Calculated properties

[PBEsol] ScAlIn2O6 (space group R3), +1.2% biaxial strain in the (10-10) plane: theoretical minimum direct band gap = 2.477 eV
[GW (G₀W₀@LDA)] Zn2SeTe (space group P3m1): theoretical bandgap = 1.17 eV [experiment: ZnSe0.5Te0.5 (alloy, F-43m): band gap 2.12 eV]
[PBE] TiYLa2O6 (space group P3m1): density of states within about 0.2 eV of the Fermi energy = 0.220 states/eV per atom, spin polarisation in the vicinity of the Fermi level = 99.99 %, maximum spin magnetic moment on a single atom = 0.844 Bohr magnetons
[MACE-MPA-0 (machine-learned potential)] Pb3Ge2Si (space group P3m1): single-crystal elastic constant C44 = 11.88 GPa
[PBEsol] WC-type molybdenum monophosphide, +0.8% [0001] uniaxial strain: cell volume per atom = 14.2 Å³ per atom [experiment: unstrained MoP (P-6m2): volume 14.35 Å³/atom (diffraction)]
[MACE-MPA-0 (machine-learned potential)] Co2Rh (space group C2/m) (remark: without LO-TO splitting): top zone-centre optical mode = 243 cm^-1
[PBEsol] Ca3NCl3 (space group Pm-3m), under 2 GPa: length of lattice vector a = 5.262 Å, crystallographic density Dx = 2.741 g/cc, mean nearest-neighbour distance = 2.631 Å, minimum first-shell distance around Ca = 2.631 Å, largest Ca–ligand distance in the first coordination shell = 2.631 Å, relative volume variation = -3.285 %
[WC] Zr2CaPbO6 (space group I-42m) (remark: doubtful: it includes the strain energy of another functional's geometry): formation energy per atom = -3.11 eV/atom
[SevenNet-0 (machine-learned potential)] Pd2Ni6Ge7Si (space group Pm): VRH shear modulus G = 27.87 GPa, aggregate Young's modulus Y (VRH) = 78.25 GPa, Hill-averaged Poisson ratio = 0.404, aggregate compressional wave velocity VP = 4.633 km/s, aggregate shear-wave velocity VS = 1.859 km/s, Debye temperature from elastic constants = 259.0 K
[PBE] CeYCo4Si4 (space group C2/m), -2% biaxial strain in the (001) plane: total energy per atom referenced to zero strain = 11.12 meV/atom, mean in-plane stress σ∥ (positive = tensile) = -6.103 GPa
[PBE0@PBE] α-germanium monoselenide (space group Pnma): theoretical minimum direct band gap = 2.052 eV [experiment: smallest direct gap 1.15 eV (single crystal, room-temperature absorption)]
[r2SCAN] hafnium orthosilicate (HfSiO4) (space group P-3m1): harmonic mean of the directional hole effective masses = 1.366 m₀